Experiment gives AgGaS2 (I-42d) a C11 of 87.9 GPa (chalcopyrite, Brillouin scattering), a C12 of 58.4 GPa (chalcopyrite, Brillouin scattering), a C13 of 59.6 GPa (average of published measurements), a C33 of 75.8 GPa (tetragonal, single crystal, 298 K), a C44 of 24.1 GPa (tetragonal, single crystal, 298 K) and a C66 of 30.8 GPa (tetragonal, single crystal, 298 K). With r2SCAN meta-GGA, we obtain for chalcopyrite AgGaS2 (I-42d) a stiffness matrix element C11 of 90.4 GPa, a stiffness matrix element C12 of 60.6 GPa, a stiffness matrix element C13 of 59.8 GPa, a stiffness matrix element C33 of 79.4 GPa, a stiffness matrix element C44 of 23.8 GPa and a stiffness matrix element C66 of 33.0 GPa. With r2SCAN meta-GGA, we obtain for Zn3BeO4 (Pmn21) a stiffness matrix element C44 of 53.9 GPa, a stiffness matrix element C55 of 56.1 GPa and a stiffness matrix element C66 of 56.1 GPa. Calculations on Ba6AsP3 (R3) with r2SCAN+rVV10 and r2SCAN yield a stiffness matrix element C15 of 0.3 GPa. With r2SCAN meta-GGA, we obtain for LiScP2O7 (P21) a stiffness matrix element C46 of -11.8 GPa. Calculations on MgSnAsP (I212121) with r2SCAN+rVV10 and r2SCAN yield a stiffness matrix element C44 of 37.7 GPa, a stiffness matrix element C55 of 37.9 GPa and a stiffness matrix element C66 of 34.5 GPa. Calculations on Mg2Sn3O8 (P63mc) with r2SCAN meta-GGA yield a stiffness matrix element C11 of 299 GPa, a stiffness matrix element C12 of 118 GPa, a stiffness matrix element C13 of 77.9 GPa, a stiffness matrix element C33 of 143 GPa and a stiffness matrix element C44 of 44.5 GPa. Calculations on BaB2Se4 (Cc) with r2SCAN+rVV10 and r2SCAN yield a stiffness matrix element C44 of 23.2 GPa, a stiffness matrix element C55 of 22.6 GPa, a stiffness matrix element C66 of 16.8 GPa, a stiffness matrix element C15 of -9.7 GPa, a stiffness matrix element C25 of -2.0 GPa and a stiffness matrix element C35 of -23.7 GPa. Calculations on BaCrSeO6 (C2) with r2SCAN and HSE06 yield a stiffness matrix element C46 of -23.6 GPa. With r2SCAN+U and HSE06, we obtain for AgNi2RuO6 (R3) a stiffness matrix element C11 of 269 GPa, a stiffness matrix element C12 of 139 GPa, a stiffness matrix element C13 of 124 GPa, a stiffness matrix element C33 of 233 GPa, a stiffness matrix element C44 of 75.0 GPa and a stiffness matrix element C14 of 0.1 GPa. Calculations on Na5Tb4Si4O16F (I-4) with r2SCAN meta-GGA yield a stiffness matrix element C11 of 182 GPa, a stiffness matrix element C12 of 86.3 GPa, a stiffness matrix element C13 of 76.4 GPa, a stiffness matrix element C33 of 216 GPa, a stiffness matrix element C44 of 55.8 GPa and a stiffness matrix element C66 of 48.6 GPa. With r2SCAN and PBEsol+U, we obtain for wurtz-kesterite Li2CoSnS4 a stiffness matrix element C46 of 0.8 GPa. Calculations on MgMn4O8 (Pc) with r2SCAN+U and HSE06 yield a stiffness matrix element C44 of 76.4 GPa, a stiffness matrix element C55 of 77.6 GPa, a stiffness matrix element C66 of 39.6 GPa, a stiffness matrix element C15 of -5.7 GPa, a stiffness matrix element C25 of -0.4 GPa and a stiffness matrix element C35 of -1.3 GPa. Calculations on chalcopyrite MgSiAs2 (I-42d) with r2SCAN meta-GGA yield a stiffness matrix element C11 of 106 GPa, a stiffness matrix element C12 of 45.6 GPa, a stiffness matrix element C13 of 54.3 GPa, a stiffness matrix element C33 of 76.6 GPa, a stiffness matrix element C44 of 47.5 GPa and a stiffness matrix element C66 of 37.0 GPa. Calculations on NaYP2O7 (P21) with r2SCAN meta-GGA yield a stiffness matrix element C11 of 108 GPa, a stiffness matrix element C12 of 31.9 GPa, a stiffness matrix element C13 of 32.0 GPa, a stiffness matrix element C22 of 57.5 GPa, a stiffness matrix element C23 of 2.6 GPa and a stiffness matrix element C33 of 78.9 GPa. Calculations on Na6WP4 (P63mc) with r2SCAN meta-GGA yield a stiffness matrix element C11 of 56.3 GPa, a stiffness matrix element C12 of 23.4 GPa, a stiffness matrix element C13 of 20.1 GPa, a stiffness matrix element C33 of 50.0 GPa and a stiffness matrix element C44 of 17.2 GPa. With r2SCAN meta-GGA, we obtain for SrBiO3 (R3) a stiffness matrix element C15 of 4.5 GPa.